{"compound": "TaNbCN", "space_group": "Pmm2", "method": "PET-MAD-S 1.6 (machine-learned potential)", "atomic volume [Å3/atom]": 11.2}
{"compound": "GaVO4", "space_group": "Pmc21", "system": "-3% biaxial strain in the (001) plane", "method": "PET-MAD-S 1.6 (machine-learned potential)", "atomic volume [Å3/atom]": 10.5}
{"compound": "ZrTi9Ge6", "space_group": "Amm2", "system": "at p = 3 GPa", "method": "DFT (PBEsol)", "atomic volume [Å3/atom]": 15.7}
{"compound": "Mo3WTe8", "space_group": "Imm2", "method": "r2SCAN+rVV10", "calculated energy band gap [eV]": 0.89}
{"compound": "Sr2HfRuO6", "space_group": "I4/m", "system": "+2% (100) biaxial strain, out-of-plane dimension fixed", "method": "MACE-MPA-0 (machine-learned potential)", "strain energy per atom [meV/atom]": 11.86, "mean in-plane stress σ∥ (positive = tensile) [GPa]": 6.888}
{"compound": "RuNi", "space_group": "P4/nmm", "method": "DFT (PBE)", "E_form [eV per atom]": 0.10}
{"compound": "KScZr2O6", "space_group": "Amm2", "method": "DFT (LDA)", "calculated direct band gap [eV]": 3.703}
{"compound": "ruthenium(III) bromide", "space_group": "P6_3/mcm", "system": "biaxially strained by -1.2% in the (0001) plane", "method": "PBE+D3(BJ)", "atomic volume [Å3/atom]": 25.4, "observed": "unstrained RuBr3 (P63/mcm): volume 26.69 Å³/atom (293 K, diffraction)"}
{"compound": "CdZn5S3Se3", "space_group": "Cm", "method": "Stillinger-Weber (force field)", "compression modulus [GPa]": 74}
{"compound": "C", "space_group": "R-3m", "system": "+2.4% biaxial strain in the (0001) plane", "method": "vdW-DF2", "atomic volume [Å3/atom]": 9.6, "observed": "unstrained C (Fd-3m): volume 5.67 Å³/atom (diffraction)"}
{"compound": "PdPtSbSn", "space_group": "P3m1", "system": "fixed PdPtSbBi cell", "method": "DFT (PBEsol)", "mean nearest-neighbour distance [Å]": 2.779, "avg. NN distance at the Sn site (6 neighbors) [Å]": 2.804}
{"compound": "ScAgS2", "space_group": "R3m", "method": "DFT (PBE)", "E_form [eV per atom]": -1.27}
{"compound": "cuprous aluminum tetrachloride", "space_group": "P-42c", "method": "DFT (PBEsol)", "softest optical mode frequency at q = 0 (negative if unstable) [1/cm]": 52.76, "ε∞ (isotropic average)": 3.170, "long-wavelength index of refraction (isotropic average)": 1.780, "birefringence Δn (ne − no)": 0.045}
{"compound": "NaMoN3", "space_group": "Pm-3m", "method": "DFT (PBE)", "remark": "doubtful", "density of states within about 0.2 eV of the Fermi energy [states/eV per atom]": 0.633}
{"compound": "TaO2Br", "space_group": "P4/mmm", "method": "DFT (PBE)", "unit cell dimension a [Å]": 3.892, "c [Å]": 5.311, "calculated density [g/cc]": 6.045, "mean nearest-neighbour distance [Å]": 2.123}
{"compound": "RuCo", "space_group": "Pm", "system": "biaxially strained by -0.75% in the (001) plane", "method": "DFT (LDA)", "magnetic moment [μB per atom]": 0.28}
{"compound": "magnesium silicon nitride", "space_group": "R3m", "method": "GW (G0W0 from PBE)", "calculated direct band gap [eV]": 3.003, "observed": "MgSiN2 (Pna21): smallest direct gap 6.35 eV (film, optical transmittance)"}
{"compound": "AlTaO4", "space_group": "Cmmm", "system": "+1% biaxial strain in the (100) plane", "method": "PET-OMAD-S (machine-learned potential)", "strain energy per atom [meV/atom]": 3.700, "mean in-plane stress σ∥ (positive = tensile) [GPa]": 5.614}
{"compound": "delafossite AgInO2", "space_group": "R-3m", "system": "-3.6% biaxial strain in the (10-10) plane, other dimensions held", "method": "PET-OMAD-S (machine-learned potential)", "softest optical mode frequency at q = 0 (negative if unstable) [1/cm]": 68.56}
{"compound": "AlGaAsP", "space_group": "Pmm2", "method": "DFT (r2SCAN)", "reciprocal of the direction-averaged inverse hole effective mass [m_e]": 0.246}
{"compound": "RuCoB2", "space_group": "I-4m2", "method": "DFT (r2SCAN)", "remark": "doubtful: it includes the strain energy of another functional's geometry", "E_form [eV per atom]": -0.21}
{"compound": "AgCu2Al", "space_group": "Fm-3m", "method": "DFT (PBEsol)", "c44 [GPa]": 77.75, "direction-averaged Drude plasma frequency [eV]": 9.141, "direction-averaged ρλ [10⁻¹⁶ Ω m²]": 7.551, "Poisson's ratio from the Hill-averaged bulk and shear moduli": 0.414}
{"compound": "hafnium ditelluride", "space_group": "P-3m1", "system": "at p = 6 GPa", "method": "PBE+D3(BJ)", "ΔV/V [%]": -11.44}
{"compound": "CsAg2In2As3", "space_group": "P-4m2", "system": "biaxially strained by -0.75% in the (001) plane", "method": "SevenNet-0 (machine-learned potential)", "remark": "without LO-TO splitting", "top zone-centre optical mode [1/cm]": 167}
{"compound": "IrPtNi6Si8", "space_group": "Pm", "system": "+2.4% (001) biaxial strain, out-of-plane dimension fixed", "method": "DFT (PBEsol)", "density of states within about 0.4 eV of the Fermi energy [states/eV per atom]": 0.291, "strain energy per atom [meV/atom]": 18.70, "mean in-plane stress σ∥ (positive = tensile) [GPa]": 9.465}
{"compound": "BaCaTi2O6", "space_group": "Fm-3m", "system": "+2.4% biaxial strain in the (001) plane, other dimensions held", "method": "DFT (PBEsol)", "CBM effective mass [m_e]": 0.58}
{"compound": "InSe", "system": "sheet", "method": "DFT (r2SCAN)", "electron affinity (EA) [eV]": 4.46}
{"compound": "delta-Ni2Al3", "space_group": "P-3m1", "method": "DFT (PBE)", "density of states within about 0.2 eV of the Fermi energy [states/eV per atom]": 0.269, "direction-averaged Drude plasma frequency [eV]": 5.333, "intraband plasma energy for polarisation parallel to the basal plane [eV]": 5.681, "c-axis unscreened plasma energy [eV]": 4.557, "direction-averaged ρλ [10⁻¹⁶ Ω m²]": 13.48, "(ρλ)_ab [10⁻¹⁶ Ω m²]": 11.94}
{"compound": "In3PAs2", "space_group": "P3m1", "method": "AM05", "atomic volume [Å3/atom]": 27.9}
{"compound": "Co5Pd3", "space_group": "C2/m", "method": "DFT (PBEsol)", "density of states within about 0.2 eV of the Fermi energy [states/eV per atom]": 1.020, "spin polarization near EF [%]": -73.43, "largest local magnetic moment (spin contribution) [μB]": 1.846}
{"compound": "In2GaSb3", "space_group": "Cc", "method": "revPBE", "remark": "doubtful: it includes the strain energy of another functional's geometry", "E_form [eV per atom]": -0.14}
{"compound": "Nb4C2PS", "space_group": "P-6m2", "system": "+2.4% biaxial strain in the (0001) plane", "method": "SevenNet-l3i5 (machine-learned potential)", "strain energy per atom [meV/atom]": 10.35, "mean in-plane stress σ∥ (positive = tensile) [GPa]": 4.964}